{"compound": "ScCu3In2O6", "space_group": "C2/m", "system": "+1.5% uniaxial strain along [010]", "method": "SevenNet-l3i5 (machine-learned potential)", "elastic strain energy [meV atom⁻¹]": 1.099, "uniaxial stress σ (positive in tension) [GPa]": 1.683}
{"compound": "Ca3Ga2N4", "space_group": "C2/c, No. 15", "method": "PBE", "hole effective mass (harmonic mean over directions) [m₀]": 0.543}
{"compound": "iron palladium", "space_group": "R-3m, No. 166", "method": "PBE", "average DOS within approximately ±0.2 eV of the Fermi level [states/eV per atom]": 0.916, "mean Fermi speed [10⁵ m/s]": 3.718, "near-E_F spin polarization [%]": -69.34, "largest atomic spin magnetic moment [Bohr magnetons]": 2.929, "polarization-averaged intraband plasma energy [eV]": 6.284, "Drude plasma frequency for light polarized in the basal plane [eV]": 6.645, "expt.": "FePd (CuAuI type, P4/mmm): ordered moment = 2.85 μB (for Fe)"}
{"compound": "ordered GaTe0.5Se0.5", "space_group": "R3m, No. 160", "system": "-1.5% biaxial strain parallel to (0001)", "method": "r2SCAN+rVV10", "minimum optical phonon frequency ω_min at the Γ point (imaginary modes negative) [1/cm]": 52.85}
{"compound": "trigonal selenium", "space_group": "P3221, No. 154", "system": "+1.6% biaxial strain parallel to (0001)", "method": "PBE+D3(BJ)", "remark": "without LO-TO splitting", "highest phonon wavenumber at q = 0 (without LO–TO splitting) [1/cm]": 206, "expt.": "unstrained Se (trigonal, P3121): highest zone-centre phonon = 233 cm⁻¹ (vibrational spectroscopy)"}
{"compound": "Cs4SrNi3F12", "space_group": "R-3m, No. 166", "method": "PBE+U", "formation energy per atom [eV atom⁻¹]": -2.92}
{"compound": "LiBSiSe4", "space_group": "I-4, No. 82", "method": "r2SCAN", "theoretical band gap E_g [eV]": 2.99}
{"compound": "ZrHf4N5", "space_group": "I4/m", "method": "optB88-vdW", "formation energy per atom [eV atom⁻¹]": -2.15}
{"compound": "TiNbN2", "space_group": "Fd-3m, No. 227", "method": "PBE", "average DOS within approximately ±0.4 eV of the Fermi level [states/eV per atom]": 0.442, "G_VRH [GPa]": 155.2, "Young's modulus E in the Hill approximation [GPa]": 395.6, "highest phonon frequency at q = 0 for the cell used in the calculation [1/cm]": 557.5, "energy relative to the P4/mmm ordering [meV atom⁻¹]": -14.40, "ν (Hill average)": 0.275}
{"compound": "aluminum nitride", "space_group": "P63/mmc, No. 194", "method": "LDA", "minimum optical phonon frequency ω_min at the Γ point (imaginary modes negative) [1/cm]": -30.07}
{"compound": "hexagonal yttrium oxide", "space_group": "P-3m1, No. 164", "method": "PBE+SOC", "theoretical band gap E_g [eV]": 4.18, "expt.": "Y2O3 (Ia-3): band gap = 5.6 eV (approximate value)"}
{"compound": "GeSi2", "space_group": "Cm, No. 8", "system": "-1% uniaxial deformation along [100]", "method": "PET-MAD-S 1.6 (machine-learned potential)", "cell volume per atom [Å³/atom]": 20.9}
{"compound": "Sr2BiTaO6", "space_group": "Amm2", "system": "at 3 GPa", "method": "PBEsol", "remark": "doubtful", "unit cell dimension c [Å]": 6.218, "distance from bismuth to the furthest atom in its first coordination sphere [Å]": 2.315}
{"compound": "TeSe5", "space_group": "P1, No. 1", "method": "PBE+D3(BJ)", "ρ_calc [g/cm^3]": 5.672, "average nearest-neighbor distance ⟨d_NN⟩ [Å]": 2.489}
{"compound": "TiTaNbC3", "space_group": "I4mm, No. 107", "method": "SevenNet-l3i5 (machine-learned potential)", "formation energy per atom [eV atom⁻¹]": -0.72}
{"compound": "SnSiO4", "space_group": "F-43m", "system": "at 2 GPa", "method": "PBE+D3", "cell volume per atom [Å³/atom]": 22.3}